Calculated properties

With DFT (r2SCAN), we obtain for TiNb$_{4}$Zn (P4/mmm, tetragonal) a formation energy of 0.01 eV atom⁻¹.
With r²SCAN+rVV10, we obtain for C$_{14}$H$_{20}$CoSi$_{2}$ (P2$_{1}$, monoclinic) a formation energy of -0.05 eV atom⁻¹.
With DFT (r2SCAN), we obtain for LaIr$_{3}$Si$_{7}$ (R-3c, rhombohedral) a formation energy of -0.70 eV atom⁻¹.
Calculations on LaNiSb$_{2}$ (P4/nmm, tetragonal) with DFT (r2SCAN) yield a formation energy of -0.85 eV atom⁻¹.
Calculations on Nb$_{6}$FeAs$_{2}$ (P-62m, hexagonal) with DFT (r2SCAN) yield a formation energy of -0.39 eV atom⁻¹.
With DFT (r2SCAN), we obtain for SrMg$_{9}$Cu$_{3}$ (C2/m, monoclinic) a formation energy of -0.04 eV atom⁻¹.
With r²SCAN+U, we obtain for Mn$_{6}$O$_{7}$F$_{5}$ (P1, triclinic) a formation energy of -2.26 eV atom⁻¹.
Calculations on Ag$_{2}$HgTeBr$_{2}$ (Cmc2$_{1}$, orthorhombic) with r²SCAN+rVV10 yield a formation energy of -0.34 eV atom⁻¹.
Calculations on Al$_{2}$BiSb (I-42d, tetragonal) with r²SCAN+rVV10 yield a formation energy of -0.10 eV atom⁻¹.
Calculations on V$_{6}$ZnAl$_{5}$ (Immm, orthorhombic) with DFT (r2SCAN) yield a formation energy of -0.31 eV atom⁻¹.
Measurements on TaF5 (C2/m) find a formation enthalpy of -1903 kJ/mol (at 298 K). Calculations on TaF$_{5}$ (Pnma, orthorhombic) with r²SCAN+rVV10 yield a formation energy of -3.47 eV atom⁻¹.
With r²SCAN+rVV10, we obtain for RbTlS$_{5}$ (Cm, monoclinic) a formation energy of -0.45 eV atom⁻¹.
Calculations on C$_{12}$H$_{12}$N$_{10}$NiO$_{4}$S$_{2}$ (P-1, triclinic) with r²SCAN+rVV10 yield a formation energy of -0.22 eV atom⁻¹.
Calculations on Ac5Np2O12 (P1) with r²SCAN+U yield a formation energy of -3.62 eV atom⁻¹.
Calculations on Sc$_{2}$Ni$_{9}$Zn (P4/mmm, tetragonal) with DFT (r2SCAN) yield a formation energy of -0.28 eV atom⁻¹.
Calculations on Sr$_{3}$Mg$_{2}$Sb$_{4}$ (C2/m, monoclinic) with r²SCAN+rVV10 yield a formation energy of -1.01 eV atom⁻¹.
Calculations on Ba$_{5}$Al$_{6}$ (P-6m2, hexagonal) with DFT (r2SCAN) yield a formation energy of -0.27 eV atom⁻¹.
Calculations on Ba$_{4}$Mg$_{3}$Ga$_{2}$ (C2/m, monoclinic) with DFT (r2SCAN) yield a formation energy of -0.21 eV atom⁻¹.
With r²SCAN+U, we obtain for LiAg$_{2}$MnCl$_{6}$ (P1, triclinic) a formation energy of -1.16 eV atom⁻¹.
With DFT (r2SCAN), we obtain for TiNb$_{2}$In$_{2}$ (R-3m, rhombohedral) a formation energy of -0.09 eV atom⁻¹.
With r²SCAN+U, we obtain for Ra$_{2}$Pu$_{2}$O$_{7}$ (Imma, orthorhombic) a formation energy of -3.12 eV atom⁻¹.
Calculations on K2CuFeCl6 (Fm-3m) with r²SCAN+U yield a formation energy of -1.46 eV atom⁻¹.
With r²SCAN+U, we obtain for In$_{2}$Nb$_{6}$VCl$_{18}$ (R-3, rhombohedral) a formation energy of -1.46 eV atom⁻¹.
Calculations on Y$_{4}$NpN$_{5}$ (I4/m, tetragonal) with DFT (r2SCAN) yield a formation energy of -1.89 eV atom⁻¹.
With DFT (r2SCAN), we obtain for Ti$_{4}$GaC$_{2}$P (P-6m2, hexagonal) a formation energy of -0.98 eV atom⁻¹.
With DFT (r2SCAN), we obtain for La$_{2}$Ag$_{3}$Ga (Pmm2, orthorhombic) a formation energy of -0.41 eV atom⁻¹.
With DFT (r2SCAN), we obtain for SrTa$_{2}$O$_{6}$ (P-31m, trigonal) a formation energy of -3.26 eV atom⁻¹.
Calculations on C7H5NO3S (P21/c) with r²SCAN+rVV10 yield a formation energy of -0.30 eV atom⁻¹.
Calculations on Sc$_{3}$PdPt$_{2}$In$_{3}$ (P-62m, hexagonal) with DFT (r2SCAN) yield a formation energy of -0.98 eV atom⁻¹.
Calculations on MoFeNi (C2/m, monoclinic) with DFT (r2SCAN) yield a formation energy of 0.12 eV atom⁻¹.
With r²SCAN+rVV10, we obtain for LaInBi2 (P4/mmm) a formation energy of -0.64 eV atom⁻¹.
Calculations on Cs$_{4}$RbBr$_{5}$ (I4/mmm, tetragonal) with r²SCAN+rVV10 yield a formation energy of -2.00 eV atom⁻¹.